Calculated properties

Q: What does HLE17 give for a (110)-oriented surface of CuNaC<sub>2</sub> (space group P4/mmm) (thickness t = 10.5 Å)?
A: The theoretical E<sub>g</sub> (direct) is 2.543 eV.

Q: What does HSE06 give for a (11-20)-oriented surface of Zn<sub>3</sub>CdTe<sub>4</sub> (space group R3m) (thickness t = 4.4 Å)?
A: The theoretical E<sub>g</sub> (direct) is 3.068 eV.

Q: What does HSE06 give for a (100)-oriented surface of Pb<sub>4</sub>AsI<sub>5</sub> (space group C2/m) (thickness t = 9.6 Å)?
A: The theoretical E<sub>g</sub> (direct) is 1.405 eV.

Task: estimate the HSE06 result for a (10-10)-oriented surface of α-uranium trioxide (space group P-3m1) (thickness t = 13.0 Å).
Answer: theoretical E<sub>g</sub> (direct) 3.201 eV
Measurements on bulk UO3 (P21) find a band gap of 2.17 eV (experimental value quoted from Idriss).

Q: What does BLYP give for HgZrS<sub>2</sub> (space group R-3m) (remark: doubtful: the gap is so narrow that the bands may be crossed or inverted)?
A: The theoretical E<sub>g</sub> (direct) is 0.350 eV.

Task: estimate the r²SCAN result for the (110) surface of Fr2NaAsBr6 (space group Fm-3m) (7.8 Å film).
Answer: theoretical E<sub>g</sub> (direct) 3.219 eV

Q: What does LAK give for the (11-20) surface of MgBe2P2 (space group P-3m1) (10.9 Å film)?
A: The theoretical E<sub>g</sub> (direct) is 1.700 eV.

Task: estimate the r²SCAN result for a (010)-oriented surface of Hf<sub>2</sub>N<sub>2</sub>O (space group P2<sub>1</sub>/m) (thickness t = 3.4 Å).
Answer: theoretical E<sub>g</sub> (direct) 2.544 eV

Task: estimate the HSEsol result for a (100)-oriented surface of MgLiBN<sub>2</sub> (space group I-4m2) (thickness t = 7.6 Å).
Answer: theoretical E<sub>g</sub> (direct) 3.634 eV

Task: estimate the HSE06 result for In<sub>2</sub>Cs<sub>2</sub>As<sub>2</sub>O (space group C2/m).
Answer: theoretical E<sub>g</sub> (direct) 1.651 eV

Task: estimate the HSE06 result for Cu2CdGeS4 (space group I-42m).
Answer: theoretical E<sub>g</sub> (direct) 1.639 eV
In experiments on Cu2CdGeS4 (orthorhombic wurtzite-like, Pmn21), the band gap is 2.05 eV (quoted from earlier experiment).

Task: estimate the r²SCAN result for the (001) surface of In2HfCl2Br4 (space group C2/m) (17.9 Å film).
Answer: theoretical E<sub>g</sub> (direct) 3.224 eV

Q: What does HSEsol give for a (100)-oriented surface of TiMgLi<sub>2</sub>O<sub>4</sub> (space group I-4m2) (thickness t = 6.0 Å)?
A: The theoretical E<sub>g</sub> (direct) is 3.577 eV.

Q: What does HSE06 give for cobalt(III) chloride (CoCl<sub>3</sub>) (space group C2/m)?
A: The theoretical E<sub>g</sub> (direct) is 3.451 eV.

Q: What does HSE12s give for CuIrS2 (space group R-3m)?
A: The theoretical E<sub>g</sub> (direct) is 2.554 eV.

Q: What does HSE06 give for a (100)-oriented surface of Al<sub>5</sub>P<sub>2</sub>Sb<sub>3</sub> (space group I-4m2) (thickness t = 8.3 Å)?
A: The theoretical E<sub>g</sub> (direct) is 1.488 eV.

Q: What does PBEsol give for HgAsP (space group R3m) (remark: doubtful: the gap is so narrow that the bands may be crossed or inverted)?
A: The theoretical E<sub>g</sub> (direct) is 1.132 eV.

Task: estimate the r²SCAN result for a (11-20)-oriented surface of Ru<sub>2</sub>CaO<sub>6</sub> (space group P-31m) (thickness t = 5.2 Å).
Answer: theoretical E<sub>g</sub> (direct) 0.285 eV

Q: What does HSE06 give for a (100)-oriented surface of Y<sub>2</sub>MgBaO<sub>5</sub> (space group Immm) (thickness t = 3.8 Å)?
A: The theoretical E<sub>g</sub> (direct) is 3.720 eV.

Task: estimate the r2SCAN+rVV10 result for the (11-20) surface of SnGeSiO6 (space group P312) (9.6 Å film).
Answer: theoretical E<sub>g</sub> (direct) 2.281 eV

Task: estimate the HSE06 result for FePSe (space group P2<sub>1</sub>/c).
Answer: theoretical E<sub>g</sub> (direct) 1.198 eV

Task: estimate the r²SCAN result for alpha-cristobalite germanium dioxide (space group P4<sub>1</sub>2<sub>1</sub>2).
Answer: theoretical E<sub>g</sub> (direct) 4.199 eV
Experiment gives GeO2 (rutile, P42/mnm) a band gap of 4.6 eV (single crystal, spectroscopic ellipsometry).

Q: What does HISS+SOC give for a (10-10)-oriented surface of strontium telluride (SrTe) (space group P6<sub>3</sub>/mmc) (thickness t = 4.0 Å)?
A: The theoretical E<sub>g</sub> (direct) is 2.595 eV.
In experiments on bulk SrTe (Fm-3m), the smallest direct gap is 3.6 eV (optical spectroscopy).

Q: What does HISS give for CaOCl (space group C2/m)?
A: The theoretical E<sub>g</sub> (direct) is 6.481 eV and the reciprocal of the direction-averaged inverse hole effective mass is 2.205 m₀.

Task: estimate the HISS result for a sheet of SrI2 (space group R-3m) (1 layer).
Answer: theoretical E<sub>g</sub> (direct) 5.998 eV and reciprocal of the direction-averaged inverse hole effective mass 0.740 m₀

Task: estimate the HSE12 result for AsSeCl (space group C2/m).
Answer: theoretical E<sub>g</sub> (direct) 1.967 eV and reciprocal of the direction-averaged inverse hole effective mass 0.808 m₀

Q: What does HISS give for a nanosheet of MoWS<sub>2</sub>Te<sub>2</sub> (space group P2/m) (1L)?
A: The theoretical E<sub>g</sub> (direct) is 2.053 eV.

Task: estimate the HSE06 result for a (100)-oriented surface of hafnium germanate (HfGeO<sub>4</sub>) (space group P4/nbm) (thickness t = 12.7 Å).
Answer: theoretical E<sub>g</sub> (direct) 5.501 eV

Q: What does HSE06 give for a (001)-oriented surface of cadmium oxide (CdO) (space group Pm-3n) (thickness t = 11.4 Å)?
A: The theoretical E<sub>g</sub> (direct) is 1.054 eV.
In experiments on bulk CdO (Fm-3m), the smallest direct gap is 2.28 eV (100 K, thermoreflectance).

Task: estimate the HSE06 result for calcium tungstate (CaWO<sub>4</sub>) (space group P2/c).
Answer: theoretical E<sub>g</sub> (direct) 5.297 eV

Q: What does HISS+SOC give for a (10-11)-oriented surface of Ca<sub>2</sub>RaAs<sub>2</sub> (space group P-3m1) (thickness t = 11.2 Å)?
A: The theoretical E<sub>g</sub> (direct) is 2.195 eV.

Task: estimate the rev-vdW-DF2 result for CdPbSe<sub>2</sub> (space group P6<sub>3</sub>mc).
Answer: theoretical E<sub>g</sub> (direct) 1.107 eV